According to r²SCAN, UCaBa2O6 (R-3) has an atomic volume of 16.4 Å³ per atom.
According to r²SCAN, MnLa3AsO3Te (P4/nmm) has a formation enthalpy of -2.81 eV atom⁻¹.
According to r²SCAN+rVV10, Cs2SiSe4 (C2/m) has a ρ_calc of 4.14 g/cc, a decomposition energy ΔEd (compound minus competing phases) of -26 meV/atom and a cohesive energy per atom of 3.50 eV atom⁻¹.
At the r²SCAN+U level, Ba2CrO4 (Cmce) shows a theoretical Eg^dir of 0.93 eV.
According to PBEsol, LiBaF3 (Pm-3m) (compare: mixture) has an Eg (PBEsol) of 6.62 eV. In experiments on it, the optical gap is 10.08 eV (single crystal, VUV absorption edge).
According to PBE, MgAg2I4 (Fd-3m) has an atomic volume of 34.8 Å³ per atom.
According to r²SCAN, Hf2Fe (Fd-3m) has a ρ_calc of 12.52 g/cc, a decomposition energy ΔEd (compound minus competing phases) of 81 meV/atom and a N(EF) of 0.63 per eV per atom.
At the r²SCAN+rVV10 level, La2SbI2 (R-3m) shows a magnetic moment of 0.00 Bohr magnetons per atom.
According to r²SCAN+U+V (U and V by linear response), MnBa2IF5 (Immm) (element: Mn) has a r2SCAN+U+V max. site moment of 4.28 μB.
At the PBE level, Fe2NiO2F4 (C2/m) shows a magnetic moment of 0.00 Bohr magnetons per atom.
According to r²SCAN, the NiSc(1 1 0) surface (Pm-3m) (no spin) has a workfunction of 3.59 eV.
According to r²SCAN, BeCu3LuS4 (Pc) has a formation enthalpy of -0.95 eV atom⁻¹.
At the PBE level, half-Heusler PdDySb (remark: 4f moments left out) shows a magnetic moment of 0.00 Bohr magnetons per atom.
At the PBE level, ZnTa5B4 (P4/m) shows a magnetic moment of 0.00 Bohr magnetons per atom.
According to PBE, ZrFeOF5 (Imma) has a theoretical Eg^dir of 1.05 eV.
According to DD-r²SCANH with spin-orbit coupling, HfMgN2 (I41/amd) has a theoretical band gap Eg of 1.96 eV.
At the r²SCAN+U level, Co6O(PO4)4 (P-1) shows a ρ_calc of 3.91 g/cc and a decomposition energy ΔEd (compound minus competing phases) of 53 meV/atom.
At the PBEsol+DMFT at 600 K with a fixed double counting, paramagnetic level, thiospinel V2CuS4 (double counting: fixed, kelvin: 600) shows a charge gap of the paramagnetic DMFT solution of 0.0 eV, a DMFT quasiparticle mass enhancement m*/mb of 2.4, a γ_DMFT per f.u. of 30.6 mJ/(mol K²), a maximum persistent local moment μ_loc (one Cartesian component, paramagnetic DMFT) of 1.3 μB and a largest single-axis instantaneous local moment from dynamical mean-field theory of 2.14 μB. As measured, V2CuS4 (spinel, Fd-3m) has a band gap of 0 eV (a metal, no gap).
According to r²SCAN, MgCu2-type Al2Ho has an atomic volume of 19.8 Å³ per atom.
At the r²SCAN level, Co2GeS4 (P-42m) shows an atomic volume of 19.7 Å³ per atom.
According to r²SCAN, HSiBO3 (R3) has an atomic volume of 28.1 Å³ per atom.
At the r²SCAN+D4 level, LiIr2O6H3 (Cm) shows a ρ_calc of 7.25 g/cc and a decomposition energy ΔEd (compound minus competing phases) of 97 meV/atom.
At the r²SCAN level, SnTl4Se2S2 (P-1) shows an atomic volume of 31.3 Å³ per atom.
According to G0W0 with the Bethe-Salpeter equation (from r²SCAN), H2·H2O (P41212) (remark: estimated for the indirect exciton, with the direct one at 9.13 eV) has a theoretical optical bandgap at the G0W0/BSE level of 8.93 eV.